Computed values

## CaPbNb2O6 (Amm2), -3% uniaxial strain along [100]
PBEsol results
unit-cell edge length a: 3.916 angstrom
lattice parameter b: 8.005 angstrom
c lattice constant: 8.017 angstrom
density: 6.991 g/cc
mean NN distance: 2.108 angstrom
shortest center-to-vertex distance in the Ca coordination polyhedron: 2.529 angstrom

## GePt2SiTi2 (R3m), +0.8% biaxial strain in the (0001) plane
PBE results
unit-cell edge length a: 4.235 angstrom
c lattice constant: 20.48 angstrom
density: 9.183 g/cc
mean NN distance: 2.553 angstrom
shortest center-to-vertex distance in the Si coordination polyhedron: 2.532 angstrom
distance from Si to its farthest first-shell neighbor: 2.574 angstrom

## NbV4Si3 (I4/mcm), +3.6% biaxial strain in the (001) plane
r2SCAN results
unit-cell edge length a: 9.839 angstrom
c lattice constant: 4.717 angstrom
density: 5.541 g/cc
mean NN distance: 2.504 angstrom
shortest center-to-vertex distance in the V coordination polyhedron: 2.552 angstrom
distance from V to its farthest first-shell neighbor: 3.200 angstrom

## Ba2HgZnO4 (P2), +3% biaxial strain in the (100) plane
PBE results
unit-cell edge length a: 7.021 angstrom
lattice parameter b: 6.218 angstrom
c lattice constant: 10.79 angstrom
density: 6.394 g/cc
mean NN distance: 2.174 angstrom
shortest center-to-vertex distance in the Ba coordination polyhedron: 2.622 angstrom

## AgMnO4Ta (P4_322)
PBE+U results
unit-cell edge length a: 6.487 angstrom
c lattice constant: 9.155 angstrom

## NbRu2Si2Zr (Pm), -2% uniaxial strain along [100]
PBE results
unit-cell edge length a: 6.473 angstrom
lattice parameter b: 3.784 angstrom
c lattice constant: 11.29 angstrom
density: 7.974 g/cc
mean NN distance: 2.540 angstrom
shortest center-to-vertex distance in the Nb coordination polyhedron: 2.680 angstrom

## Mn2Pd5Pt (P4/mmm)
PBEsol results
unit-cell edge length a: 3.848 angstrom
c lattice constant: 7.722 angstrom
density: 12.15 g/cc
mean NN distance: 2.721 angstrom
shortest center-to-vertex distance in the Pt coordination polyhedron: 2.721 angstrom
distance from Pt to its farthest first-shell neighbor: 2.725 angstrom

## CoNi3Ge2Si2 (Pmm2), -2.4% uniaxial strain along [010]
r2SCAN results
unit-cell edge length a: 3.173 angstrom
lattice parameter b: 3.205 angstrom
c lattice constant: 18.93 angstrom
density: 7.529 g/cc
mean NN distance: 2.332 angstrom
shortest center-to-vertex distance in the Ni coordination polyhedron: 2.259 angstrom

## O2Si (C2/c), -1.6% uniaxial strain along [001]
PBEsol results
unit-cell edge length a: 8.939 angstrom
lattice parameter b: 4.913 angstrom
c lattice constant: 8.741 angstrom
density: 2.247 g/cc
mean NN distance: 1.615 angstrom
shortest center-to-vertex distance in the Si coordination polyhedron: 1.609 angstrom
experimental value: unstrained O2Si (hexagonal quartz-like): density = 2.65 g/cm³

## HfSe8Zr3 (P-43m)
PBEsol results
unit-cell edge length a: 6.525 angstrom
density: 6.480 g/cc
mean NN distance: 2.657 angstrom
shortest center-to-vertex distance in the Hf coordination polyhedron: 2.574 angstrom
distance from Hf to its farthest first-shell neighbor: 2.574 angstrom

## RuRhCo2 (Cm), -1% biaxial strain in the (010) plane
PBE results
unit-cell edge length a: 9.381 angstrom
lattice parameter b: 2.671 angstrom
c lattice constant: 4.438 angstrom
density: 10.88 g/cc
mean NN distance: 2.528 angstrom
shortest center-to-vertex distance in the Co coordination polyhedron: 2.503 angstrom

## BiInO3 (Pnma), +2% biaxial strain in the (001) plane
PBE results
unit-cell edge length a: 6.218 angstrom
lattice parameter b: 8.383 angstrom
c lattice constant: 5.576 angstrom
density: 8.498 g/cc
mean NN distance: 2.217 angstrom
shortest center-to-vertex distance in the Bi coordination polyhedron: 2.208 angstrom
experimental value: BiInO3 (Pnma): a = 5.955, b = 8.386, c = 5.602 Å (diffraction, on the paper's own axes)